DFT results

- HfCoNiSi3 in R3m, at 8 GPa: WC N(E) within ~0.2 eV of EF 0.345 states/eV per atom
- Mg4SSe2Te in R3m: PET-OMat-S (machine-learned potential) isotropic shear modulus μ (Hill approximation) 14.43 GPa, VRH Young's modulus 38.92 GPa, elastic stiffness c11 65.96 GPa, elastic stiffness c12 31.93 GPa, elastic stiffness c13 29.42 GPa, elastic stiffness c33 72.61 GPa
- orthorhombic SrCuO2, +1.2% [010]/[001] shear strain: DFT-PBEsol (remark: without LO-TO splitting) highest Γ-point phonon frequency 577 1/cm [experiment: unstrained SrCuO2 (Cmcm): highest zone-centre phonon 580 cm⁻¹ (single crystal, polarized far-infrared reflectivity fit)]
- YTlSe2 in P6_3/mmc: DFT-r2SCAN volume per atom 29.1 Å3/atom
- Y2In2BN5 in R-3m: PET-OMAD-S (machine-learned potential) (remark: without LO-TO splitting) highest Γ-point phonon frequency 632 1/cm
- Hf2In2N in R-3m: DFT-r2SCAN E_f -0.89 eV per atom
- GaAl4As2Sb3 in I-4m2: DFT-r2SCAN hole effective mass mh* harmonically averaged over directions 0.201 m_e, isotropic shear modulus μ (Hill approximation) 36.41 GPa, VRH Young's modulus 91.32 GPa, elastic stiffness c11 117.2 GPa, elastic stiffness c12 23.71 GPa
- Rb2SCl4IBr in I4mm: SOGGA (remark: doubtful: it includes the strain energy of another functional's geometry) E_f -1.00 eV per atom